Computed values

formula, space group, case, method, result, experiment
tetragonal NiCu₂Ag, "P4/mmm, tetragonal", keeping the NiCu₂Zn lattice, DFT (PBE), net spin moment 0.00 μB per atom, -
trigonal cobalt monoaluminide (CoAl), "P3̄m1, trigonal", -, PW91, net spin moment 0.00 μB per atom, -
BaHI, P4/nmm, +2.25% shear strain between [100] and [001], DFT (PBE), conduction-band effective mass 0.59 m0, -
h-boron nitride, -, +1% uniaxial deformation along [11̄00], rev-vdW-DF2, cell volume per atom 9.0 Å³/atom, unstrained BN (P63/mmc): volume = 9.04 Å³/atom (diffraction)
anti-Ruddlesden-Popper Ba4Sb2O, I4/mmm, -, MACE-MPA-0+D3(BJ) (machine-learned potential), formation enthalpy -1.57 eV per atom, -
tetragonal KScHf₂O₆, "I4̄2m, tetragonal", -, DFT (PBEsol), harmonic average of the effective mass of holes over crystal directions 1.181 m0, -
hexagonal KCo₂Ga₉, "P6/mmm, hexagonal", -, DFT (PBEsol), DOS near E_F (about ±0.4 eV) 0.243 states/eV per atom, -
AuAlSb4O12, P2/m, -1.6% biaxial strain in the (010) plane, DFT (PBE), elastic strain energy 3.418 meV/atom; average in-plane stress (σ_xx + σ_yy)/2 (tensile > 0) -2.798 GPa, -